Simulation summary

Task: estimate the PBEsol result for Au1 Cu5 Sn6 [C2/m].
Answer: electronic DOS in a window of about ±0.4 eV centered on the Fermi energy 0.340 states/eV per atom

Q: What does PBE0@PBE give for K1 Li2 Na1 Se2 [P4mm] (ε_biax = -1% in the (001) plane)?
A: The calculated minimum vertical band gap is 3.724 eV.

Q: What does r2SCAN+rVV10 give for Ga2 K1 Na1 O4 [P1]?
A: The calculated band gap E_g is 3.64 eV.

When MgTiO3 (R-3) is measured, the highest zone-centre phonon is 714 cm⁻¹ (powder, 293 K, Raman spectroscopy).
Q: What does PBE give for MgTiO3 [P4mm] (remark: without LO-TO splitting)?
A: The top zone-centre optical mode is 825 1/cm.